First-principles data

According to MS-PBEl, Rb3Na2AuSb2 [R-3m] has a hole effective mass (harmonic mean over directions) of 0.554 m_e.
At the DFT-r2SCAN level, the (001) surface of TlCO2H [Pnna] (11.7 Å film) shows a conduction band minimum below the vacuum level of 3.19 eV.
According to N12, the (110) surface plane of intermetallic GdCu$_{2}$In [Fm$\bar{3}$m] (4.6 Å film) has a magnetization M of 1.73 μB per atom.
According to DFT-r2SCAN, a neutral Sb-on-In antisite (site 1 of 4) in GaIn$_{4}$PSb$_{4}$ [Cm] (30-atom cell) has a mean outward displacement of first-shell atoms from the defect site of 0.095 angstrom and a greatest distance moved by any host atom of 0.257 angstrom.
At the DFT-r2SCAN level, the (11$\bar{2}$0) surface plane of barium copper antimonide BaCuSb [P6$_{3}$/mmc] (6.8 Å film) shows a γ$_{surf}$ of 0.72 J/m².
According to PBEsol+DMFT, Mo replacing W (next to 8 Al and 4 Co) in intermetallic W$_{4}$CoCuAl$_{10}$ [P4/mmm] (12.5% Mo) has a long-time d-shell moment in the paramagnet (maximum over sites) of 1.242 μ_B and an instantaneous d-shell moment (maximum over sites) of 1.704 μ_B.
At the HISS level, the zirconium iron phosphide ZrFeP [Pnma] shows a computed energy gap of 0.00 eV.
According to DFT (LDA), a neutral Nb interstitial in intermetallic YNb$_{2}$Ru$_{3}$ [P4/mmm] (24-atom cell) has a DOS within ~0.4 eV of E$_{F}$ of 0.832 states/eV per atom.
At the DFT (LDA) level, a neutral Sb vacancy (site 3 of 3) in a sheet of BiSb3SeTe5 (20-atom cell) (remark: doubtful) shows a workfunction of 4.56 eV.
According to DFT-r2SCAN, intermetallic Hf$_{3}$PtCu$_{2}$Zn$_{3}$ [P$\bar{6}$2m] has a cell volume per atom of 16.2 Å3/atom.
At the DFT-PBEsol level, a (10-11) film of MgB2 (about 11 Å thick, with Sc for the outermost Mg) shows an average nearest-neighbor distance of 1.950 angstrom, a height difference Δz between the highest and lowest atoms of 8.757 angstrom and a d$_{NN}$ between a substituted site and the rest of the film of 2.439 angstrom.
According to HISS, MgLaAu4Zn2 [No. 166] has a DOS within ~0.4 eV of E$_{F}$ of 0.357 states/eV per atom.
At the r²SCAN+rVV10 level, Ti replacing Al in copper zinc aluminum sulfide CuZn$_{2}$AlS$_{4}$ [I$\bar{4}$2m] (1 in 5) shows a total spin moment per cell of 1 μ_B and a maximum site-projected spin moment of 0.820 μ_B.
At the vdW-DF-C09 level, the (100) surface plane of scandium nickel germanide ScNi$_{2}$Ge$_{2}$ [I4/mmm] (3.9 Å film) shows a computed energy gap of 0.00 eV.
According to MACE-MPA-0 (machine-learned potential), the (100) surface plane of calcium iron cobalt carbide CaFeCoC$_{2}$ [I$\bar{4}$m2] (8.5 Å film) has a γ$_{surf}$ of 1.88 J/m².
According to rev-vdW-DF2, the lithium ruthenium oxide LiRuO$_{3}$ [R3c] has a DOS within ~0.2 eV of E$_{F}$ of 0.591 states/eV per atom.
At the SG4 level, the (001) surface plane of intermetallic NbRu$_{6}$Al$_{5}$ [Immm] (6.4 Å film) shows a workfunction of 4.62 eV.
At the DFT-PBEsol level, intermetallic LaPd$_{4}$Sn$_{6}$ [I$\bar{4}$2m] (remark: without LO-TO splitting) shows a maximum zone-center phonon frequency (no LO-TO splitting) of 213 cm-1.
At the DFT-HSE06 level, H replacing O (next to 1 Ga and 2 Sc) in scandium gallium oxide ScGaO$_{3}$ [C2/c] (1 in 24) shows a computed widest band gap in the vicinity of the Fermi level of 3.870 eV, a computed E$_{LUMO}$ − E$_{HOMO}$ of 1.240 eV, a total spin moment per cell of 1 μ_B and a maximum site-projected spin moment of 0.125 μ_B.
According to r²SCAN+rVV10, Fe replacing vanadium in zinc vanadium oxide Zn$_{3}$V$_{2}$O$_{8}$ [Cmce] (1 in 4) (remark: doubtful: the cell isn't fully relaxed) has a total spin moment per cell of 3 μ_B and a maximum site-projected spin moment of 2.204 μ_B.
According to DFT-r2SCAN, the nickel platinum sulfide Ni$_{3}$PtS$_{4}$ [Fmmm] has a mass density of 6.330 g/cc, an average nearest-neighbor distance of 2.204 angstrom, a unit-cell parameter a of 6.552 angstrom, a cell parameter along the b axis of 6.806 angstrom, a lattice constant c of 11.75 angstrom and an avg. distance from Pt to its 4 NNs of 2.311 angstrom.
At the DFT-HSE06 level, the (111) surface plane of intermetallic WMo [Fd$\bar{3}$m] (14.5 Å film) shows a DOS within ~0.2 eV of E$_{F}$ of 0.338 states/eV per atom.
According to DFT (LDA), a neutral O vacancy defect (site 1 of 8) in GeO$_{4}$Ti [Cm] (36-atom cell, from the pure elements) (remark: doubtful: it includes the strain energy of another functional's geometry) has an E$_{form}$ of 4.52 eV.
According to SCAN, a neutral Al vacancy defect (next to 6 Al, 2 Au and 6 Pd) in intermetallic Pd$_{5}$AuAl$_{6}$ [P2/m] (24-atom cell) has a DOS within ~0.4 eV of E$_{F}$ of 0.313 states/eV per atom.
At the MS-PBEl level, the (001) surface plane of nickel tin arsenide Ni$_{5}$SnAs$_{2}$ [Immm] (11.1 Å film) shows a DOS within ~0.2 eV of E$_{F}$ of 0.629 states/eV per atom.
At the rVV10 level, Pt4S3Se3Te2 [Cm] shows a ΔH$_{f}$ of -0.36 eV per atom.
According to DFT-r2SCAN, the (100) surface plane of magnesium cadmium zinc sulfide MgCdZnS$_{3}$ [Imm2] (7.9 Å film) has a γ$_{surf}$ of 0.54 J/m².
At the DFT-PBEsol level, the (101) surface plane of intermetallic BaTiPt [P4/nmm] (11.6 Å film) shows a workfunction of 3.27 eV.
According to DFT-r2SCAN, the (010) surface plane of AsIn$_{2}$P [Pmn2$_{1}$] (17.0 Å film) has an E$_{vac}$ − E$_{VBM}$ of 5.14 eV.
According to r²SCAN+SOC, the (10$\bar{1}$0) surface plane of intermetallic CaLa$_{2}$Ag$_{6}$ [P6/mmm] (7.1 Å film) (remark: doubtful: it includes the strain energy of another functional's geometry) has a γ$_{surf}$ of 1.03 J/m².
According to DFT (LDA), Mg replacing Ga (site 1 of 2) in Al$_{3}$Ga$_{2}$P$_{3}$Sb$_{2}$ [Cm] (1 in 6) (remark: doubtful: it includes the strain energy of another functional's geometry) has an energy of substitution of 0.05 eV.
At the ωB97X level, Mg replacing Ca in calcium fluoride CaF$_{2}$ [Pnma] (1 in 8) shows a computed widest band gap in the vicinity of the Fermi level of 14.49 eV and a computed E$_{LUMO}$ − E$_{HOMO}$ of 14.49 eV. When undoped CaF2 (Fm-3m) is measured, the band gap is 12.0 eV.